Calculated properties

compound & space group & case & functional & result & measured \\
\hline
TiNbRu4Al2 & R-3m & -1% biaxial strain in the (0001) plane & PBE & DOS within ~0.2 eV of E$_{F}$ 0.556 states/eV per atom; energy relative to the unstrained structure 3.413 meV per atom; half-trace of the in-plane stress tensor (compression negative) -3.902 GPa & - \\
hcp Ru & P63/mmc & at 2 GPa & vdW-DF-cx & atomic volume 13.3 A^3/atom & Ru (P63/mmc) at ambient pressure: volume 13.57 Å³/atom (diffraction) \\